Simulation summary

PBE predicts that Sr2ZrHfO6 in #99 has a volume of 14.4 Å³/atom.
PBE gives orthorhombic nickel monosilicide in #62 a volume of 12.2 Å³/atom. Measurements on it find a volume of 12.10 Å³/atom (diffraction).